According to r²SCAN, RuGa2 [#70] (for T = 300 K) has a lattice thermal conductivity (a) of 6.3 W/(m K), a lattice thermal conductivity (b) of 6.0 W/(m K) and a lattice thermal conductivity (c) of 10 W/(m K). When it is measured, the thermal conductivity is 7 W/(m K) (polycrystal, 95% dense, 295 K, laser flash).
According to r²SCAN, La4PdO7 [#12] (remark: has imaginary modes) has an electronic permittivity of 5.18, a refractive index of 2.28, a birefringence of 0.232, a reflectance below the gap of 0.152, an electronic polarisability of 25.8 Å³ per formula unit and a highest polar longitudinal frequency of 644 cm-1.